[r2SCAN+rVV10] C₂H₆Zn (P2₁/c, no. 14): volume = 9.2 Å³/atom [observed: volume = 10.61 Å³/atom (150 K, diffraction)]
[MACE-MPA-0 (machine-learned potential)] Hf₆AlGaP (P6̄, no. 174): bulk modulus = 127 GPa
[r2SCAN+rVV10] orthorhombic CaVO₃: formation energy = -3.07 eV/atom
[GGA-PBEsol] YSbS (P4/nmm, no. 129): transverse speed of sound in a polycrystal = 2.823 km/s, elastic Debye temperature = 328.2 K
[DFT-LDA] ordered AlP₀.₆₂₅As₀.₃₇₅ (Amm2, no. 38), Amm2 ordered phase, 38% dissimilar pairs (remark: doubtful: it includes the strain energy of another functional's geometry): formation energy = -0.55 eV/atom
[r²SCAN] Al₄GaNP₄ (Imm2, no. 44), uniaxial [001] strain of +2%, laterally clamped: hole mass (harmonic mean over directions) = 0.438 m_e, energy relative to the unstrained cell = 3.231 meV/atom, uniaxial stress, positive in tension = 2.858 GPa
[r2SCAN+rVV10] PdS₂O₅ (C2/c, no. 15), under biaxial strain of +2.4% in the (010) plane, other dimensions fixed: theoretical smallest direct gap = 0.989 eV
[r2SCAN+D3(BJ)] SnW₃S₇Te (P3m1, no. 156): volume = 19.8 Å³/atom
[r²SCAN] V₂Pd₃Pt₃ (Fmmm, no. 69): formation energy = -0.42 eV/atom
[HSE06+D3] C4Br4S3 (P-1), +0.75% biaxial strain in the (010) plane: theoretical band gap = 2.71 eV
[HSE06+D3] PNO₂F₆ (C2/m, no. 12), under biaxial strain of +2% in the (001) plane, other dimensions fixed: theoretical band gap = 5.64 eV
[MACE-MPA-0+D3(BJ) (machine-learned potential)] perovskite YGaO₃ (Pnma, no. 62): lowest optical phonon at the zone centre (negative if imaginary) = 107.9 cm⁻¹